| Compound | Symmetry | Case | Theory | Remark | Result | measured |
|---|---|---|---|---|---|---|
| RuB2 | Pmmn | +1% biaxial strain in the (010) plane | DFT-r2SCAN | - | density of states within about 0.2 eV of the Fermi level 0.204 states/eV per atom; Drude plasma energy (mean over directions) 3.608 eV; resistivity times mean free path, ρλ (mean over directions) 19.36 10⁻¹⁶ Ω m²; energy relative to the unstrained cell 3.510 meV/atom; mean in-plane stress, positive in tension 6.072 GPa | - |
| hexagonal Ta3C2S | P63/mmc | - | MS1 | - | formation energy -0.56 eV per atom | - |
| BaCO3 | Imm2 | - | DSH | - | calculated smallest direct gap 8.400 eV | - |
| monoclinic YScNb2O8 | P2 | - | DFT-HSE06 | - | volume 12.1 Å³ per atom | - |
| monoclinic In6GaAs3Sb4 | Cm | - | SOGGA | - | calculated band gap 0.00 eV | - |
| tetragonal In2SbBi | I-42d | - | DFT-r2SCAN | - | volume 36.8 Å³ per atom | - |
| orthorhombic CoMo3 | Immm | - | EAM (force field) | - | bulk modulus 184 GPa | - |
| cubic CaAgLaGa | F-43m | - | DFT-HSE06 | - | calculated band gap 0.00 eV | - |
| trigonal SrCaAg2Ga2 | P-3m1 | - | r2SCAN+SOC | - | calculated band gap 0.00 eV | - |
| tetragonal Ta6Mn4CoPd | I4/mmm | - | PET-OMat-S (machine-learned potential) | without LO-TO splitting | highest zone-center phonon frequency 283 cm⁻¹ | - |
| LiNbO3-type zinc metagermanate | - | - | PET-OMAD-S (machine-learned potential) | - | volume 9.5 Å³ per atom | - |
| löllingite-type ruthenium diarsenide | - | ε_[001] = +2%, uniaxial | PET-OMat-S+D3(BJ) (machine-learned potential) | - | mean lattice thermal conductivity at 300 K 33.99 W/(m K); mean lattice thermal conductivity at 300 K with a single isotope of each element 36.18 W/(m K) | unstrained RuAs2 (Pnnm): thermal conductivity 16 W/(m K) (polycrystal, 295 K, laser flash) |
| monoclinic Na3Ag2AuC6 | C2/m | - | optB86b-vdW | - | energy of mixing from NaAgC2 and NaAuC2 in the P4/mmm structure -1.945 meV/atom | - |
| Ti6Li2ZnSn3 | C2/m | - | DFT-r2SCAN | - | bulk modulus 97 GPa | - |
| monoclinic MoTeS4 | P2/m | +1% isotropic strain within the (100) plane | r2SCAN+rVV10 | - | lattice constant a 6.123 Å; lattice constant b 3.693 Å; lattice constant c 6.484 Å; density 4.243 g/cm³; mean distance to the nearest neighbour 2.495 Å; shortest distance from Te to its first shell of neighbours 2.593 Å | - |
| LiHgSBr | P3m1 | - | MN12-SX | - | calculated smallest direct gap 1.254 eV | - |
| tetragonal Zr5TiSn2 | I4/mmm | - | DFT-r2SCAN | without LO-TO splitting | highest zone-center phonon frequency 206 cm⁻¹ | - |
| monoclinic LaSnN2I | P21/m | at 2 gigapascals | DFT-HSE06 | - | lowest optical phonon at the zone centre (negative if imaginary) 49.88 cm⁻¹ | - |
| spinel ZnGa2O4 | Fd-3m | -0.5% uniaxial strain along [111] | r2SCAN+D3(BJ)-ATM | - | energy relative to the unstrained cell 0.239 meV/atom; uniaxial stress, positive in tension -1.491 GPa | - |
| orthorhombic W3Mo3Al2 | Pmm2 | - | TM | - | density of states within about 0.2 eV of the Fermi level 0.440 states/eV per atom | - |
| hexagonal HfSiC2 | P63mc | - | DFT-r2SCAN | - | calculated smallest direct gap 1.452 eV | - |
| Ba2Cu3 | R-3m | - | BEEF-vdW | - | formation energy -0.08 eV per atom | - |
| trigonal HfTaNbC3 | P3m1 | +1.2% isotropic strain within the (11-20) plane | DFT-r2SCAN | - | electron-phonon coupling constant λ 0.717; electrons' mean free path at 300 K 4.508 nm | - |
| tetragonal SrTiPt2Ga | I-4m2 | -1% isotropic strain within the (001) plane | DFT-HSE06 | - | density of states within about 0.2 eV of the Fermi level 0.735 states/eV per atom; energy relative to the unstrained cell 1.618 meV/atom; mean in-plane stress, positive in tension -1.122 GPa | - |